DFT results

* trigonal tantalum tungsten molybdenum carbide TaW2Mo3C6 (P3m1, No. 156): r²SCAN atomic volume 10.6 Å³/atom
* cubic SrSnO3 (Pm-3m), at 10 GPa: PET-OMat-S (machine-learned potential) atomic volume 13.1 Å³/atom; vs experiment: SrSnO3 (Pnma) at ambient pressure: volume = 13.13 Å³/atom (diffraction)
* rhombohedral scandium indium aluminum oxide ScIn2AlO6 (R3, No. 146), at 10 GPa: GGA-PBEsol atomic volume 10.7 Å³/atom
* tetragonal CuInGeSe4 (I-4, No. 82), -1% biaxial strain in the (001) plane: PBE+D3(BJ) atomic volume 25.0 Å³/atom
* CsCl-type cesium iodide: PW91 atomic volume 50.5 Å³/atom; vs experiment: volume = 47.62 Å³/atom (diffraction)
* ZrVC2 (C2/m), +1.6% uniaxial strain along [100]: GGA-PBE atomic volume 11.1 Å³/atom
* B2 NiAl (Pm-3m): GGA-PBE atomic volume 12.1 Å³/atom; vs experiment: volume = 11.96 Å³/atom (diffraction)
* orthorhombic Sn2Cd2Se3Te (Pmmm, No. 47): PET-OMat-S (machine-learned potential) atomic volume 27.1 Å³/atom
* B2 RhAl (Pm-3m): GGA-PBE atomic volume 13.5 Å³/atom
* rhombohedral scandium indium oxide ScInO3 (R32, No. 155), +1% biaxial strain in the (0001) plane: SevenNet-0 (machine-learned potential) atomic volume 12.8 Å³/atom
* orthorhombic intermetallic KHg2 (Imma, No. 74), +2.4% uniaxial strain along [100]: PET-MAD-S 1.6 (machine-learned potential) atomic volume 31.9 Å³/atom; vs experiment: unstrained KHg2 (Imma): volume = 30.55 Å³/atom (diffraction)
* zinc telluride, +2.25% biaxial strain in the (001) plane: GGA-PBE atomic volume 30.0 Å³/atom; vs experiment: unstrained ZnTe (F-43m): volume = 28.08 Å³/atom (diffraction)
* rutile NbO2 (P42/mnm): BLYP atomic volume 12.3 Å³/atom; vs experiment: NbO2 (I41/a): volume = 11.59 Å³/atom (diffraction)
* trigonal calcium zinc phosphide CaZn2P2 (P-3m1, No. 164), -2% biaxial strain in the (0001) plane: GGA-PBEsol atomic volume 18.0 Å³/atom; vs experiment: unstrained CaZn2P2 (P-3m1): volume = 19.31 Å³/atom (diffraction)
* trigonal barium titanium niobium selenide Ba2TiNbSe6 (P-3m1, No. 164): GGA-PBEsol atomic volume 25.2 Å³/atom
* tetragonal gadolinium lanthanum silicide GdLaSi4 (I-4m2, No. 119): MACE-MPA-0 (machine-learned potential) atomic volume 20.4 Å³/atom
* rhombohedral potassium sodium niobate (R3m, No. 160): SevenNet-0 (machine-learned potential) atomic volume 13.4 Å³/atom
* Si2CN4 (Aea2), -2.4% biaxial strain in the (001) plane: MACE-MPA-0+D3(BJ) (machine-learned potential) atomic volume 12.8 Å³/atom
* trigonal cadmium tin phosphide (P3m1, No. 156), +1.5% uniaxial strain along [11-20]: GGA-PBE atomic volume 26.7 Å³/atom
* trigonal intermetallic WMo2 (P-3m1, No. 164), +1.2% biaxial strain in the (0001) plane: EAM (force field) atomic volume 16.0 Å³/atom
* Na3TaS4 (P-43m): GGA-PBEsol atomic volume 40.5 Å³/atom
* cubic NaLaHfNbO6 (F-43m, No. 216): r²SCAN atomic volume 13.2 Å³/atom
* α-Si3N4 (P31c): MACE-MPA-0 (machine-learned potential) atomic volume 10.6 Å³/atom; vs experiment: volume = 10.49 Å³/atom (diffraction)
* cubic K8Te3Se (Pm-3m, No. 221): MACE-MPA-0+D3(BJ) (machine-learned potential) atomic volume 41.6 Å³/atom
* hexagonal intermetallic MnCo3 (P-6m2, No. 187): r²SCAN (remark: doubtful) atomic volume 11.6 Å³/atom
* zinc-blende ZnS (F-43m): Stillinger-Weber (force field) atomic volume 19.7 Å³/atom; vs experiment: volume = 19.09 Å³/atom (diffraction)
* monoclinic indium gallium aluminum nitride In2GaAl3N6 (Cm, No. 8), -0.8% uniaxial strain along [010]: MACE-MPA-0 (machine-learned potential) atomic volume 12.4 Å³/atom
* Ba3SrTe4 (Pm-3m), +2% uniaxial strain along [110]: r²SCAN atomic volume 42.9 Å³/atom
* rock-salt tin monophosphide, -3% uniaxial strain along [001]: GGA-PBEsol atomic volume 20.5 Å³/atom
* tetragonal titanium niobium nitride TiNbN2 (P4/mmm, No. 123): rev-vdW-DF2 atomic volume 10.2 Å³/atom
* monoclinic Zn2GeSiN4 (P2_1, No. 4), +3% biaxial strain in the (100) plane: PET-OMat-S (machine-learned potential) atomic volume 11.6 Å³/atom
* orthorhombic lead aluminum niobium oxide Pb2AlNbO6 (Pmm2, No. 25): MACE-MPA-0 (machine-learned potential) atomic volume 13.0 Å³/atom